{"formula": "BaAu₃Cu₂", "sg": "P6/mmm, #191", "case": "on the lattice of BaPt3Cu2", "xc": "HSEsol", "calculated energy band gap [eV]": 0.00}
{"formula": "ZnMoN2", "sg": "P63mc", "xc": "HSE06", "calculated energy band gap [eV]": 0.56}
{"formula": "CaSn₂Bi₂", "sg": "R-3m, #166", "case": "-2% biaxial strain in the (10-10) plane", "xc": "PBEsol", "calculated energy band gap [eV]": 0.00}
{"formula": "Au₉InSn₂", "sg": "P-6m2, #187", "xc": "PBEsol", "calculated energy band gap [eV]": 0.00}
{"formula": "monoclinic BaBiO3", "sg": "C2/m", "case": "-1.5% uniaxial strain along [001]", "xc": "HSE06", "calculated energy band gap [eV]": 0.87}
{"formula": "YTiMoIr2", "sg": "I-4m2", "xc": "PBEsol", "calculated energy band gap [eV]": 0.00}
{"formula": "MnAl₂Ge", "sg": "Cmcm, #63", "case": "spins ferromagnetic", "xc": "r2SCAN", "calculated energy band gap [eV]": 0.00}
{"formula": "MgHg₃S₂Se₂", "sg": "R3m, #160", "case": "-1% biaxial strain in the (0001) plane", "xc": "HSE06", "calculated energy band gap [eV]": 0.51}
{"formula": "Sc₄Sb₂PS", "sg": "P4/mmm, #123", "xc": "r2SCAN", "calculated energy band gap [eV]": 0.00}
{"formula": "Mn₆O", "sg": "P-31m, #162", "case": "-2.25% uniaxial strain along [11-20], other dimensions held", "xc": "vdW-DF3-opt1", "calculated energy band gap [eV]": 0.00}
{"formula": "Ta₂Se₅", "sg": "C2/c, #15", "xc": "EV93", "calculated energy band gap [eV]": 0.17}
{"formula": "AgSnGaF₆", "sg": "P3, #143", "case": "+1.5% biaxial strain in the (0001) plane", "xc": "DD-RSH-CAM", "calculated energy band gap [eV]": 6.72}
{"formula": "AgS₂TaO₇", "sg": "Cmcm, #63", "xc": "HSE06+D3(BJ)", "calculated energy band gap [eV]": 3.59}
{"formula": "In₄SSe₅", "sg": "C2/m, #12", "xc": "HSE06", "remark": "doubtful", "calculated energy band gap [eV]": 0.32}
{"formula": "Zr3Nb3Ir2", "sg": "Pmm2", "xc": "HISS", "calculated energy band gap [eV]": 0.00}
{"formula": "Be₈HfTi₃", "sg": "Fmmm, #69", "case": "on the lattice of Be8HfZr3", "xc": "HISS", "calculated energy band gap [eV]": 0.00}
{"formula": "CdMn₃Se₂Te₂", "sg": "R3m, #160", "case": "at 1.5 GPa", "xc": "HSE06", "remark": "not the ground state; doubtful", "calculated energy band gap [eV]": 0.94}
{"formula": "CoAuAgSn2", "sg": "P3m1", "case": "spins alternating (10-11) planes", "xc": "r2SCAN", "calculated energy band gap [eV]": 0.00}
{"formula": "vanadium(II) sulfide", "sg": "Pnma, #62", "case": "-1.6% biaxial strain in the (010) plane", "xc": "PBEsol+DMFT", "calculated energy band gap [eV]": 0.00}
{"formula": "Cu2MnTiS4", "sg": "Fmm2", "xc": "PBEsol", "calculated energy band gap [eV]": 0.60}
{"formula": "Ge2SSe", "sg": "Pmn21", "xc": "r2SCAN+rVV10", "calculated energy band gap [eV]": 1.18, "measured": "Ge2SSe (alloy, Pnma): band gap 1.28 eV (optical absorption)"}
{"formula": "NaAg₂AlF₆", "sg": "Fm-3m, #225", "xc": "HSE06", "calculated energy band gap [eV]": 4.38}
{"formula": "InAl₄PSb₄", "sg": "I-4, #82", "case": "at 1 GPa", "xc": "GW (G0W0 from HSE06)", "calculated energy band gap [eV]": 1.83}
{"formula": "C₂₀H₁₂N₄S₄", "sg": "C2/c, #15", "xc": "HSE06+D3(BJ)", "calculated energy band gap [eV]": 1.84}